Fe4Co3 (I4/mmm) by MACE-MPA-0 (machine-learned potential) → C44 143.6 GPa, VRH Poisson's ratio 0.283, isotropic aggregate VP 6.604 km/s, aggregate shear-wave velocity VS 3.631 km/s, θD from elastic constants 530.9 K
MnPt3Sb8 (R-3, no. 148) by MACE-MPA-0 (machine-learned potential) (remark: not the ground state) → C44 45.49 GPa, VRH Poisson's ratio 0.244, isotropic aggregate VP 3.551 km/s, aggregate shear-wave velocity VS 2.067 km/s, θD from elastic constants 239.8 K
Ni2RhSc4 (R-3m, no. 166) by SevenNet-l3i5 (machine-learned potential) → C44 34.23 GPa, VRH Poisson's ratio 0.394, isotropic aggregate VP 4.813 km/s, aggregate shear-wave velocity VS 2.012 km/s, θD from elastic constants 256.4 K
YVO4 (I41/amd) by HSE06 → C44 50.10 GPa, VRH Poisson's ratio 0.327, isotropic aggregate VP 7.002 km/s, aggregate shear-wave velocity VS 3.547 km/s, θD from elastic constants 500.3 K; vs measured: C44 48.2 GPa (zircon, 300 K, ultrasonic); YVO4 (I41/amd): Poisson's ratio 0.33 (single crystal, Nd-doped)